DFT results

Cu2GeHgS4 (space group No. 31), at p = 12 GPa
functional: PBEsol
mean atomic volume: 17.4 A^3/atom
expt.: Cu2GeHgS4 (I-42m) at ambient pressure: volume = 19.84 Å³/atom (diffraction)

CuMgS2 (space group No. 156)
functional: SCAN+rVV10
density of states within about 0.2 eV of the Fermi energy: 0.620 states/eV per atom
average vF: 2.983 10⁵ m/s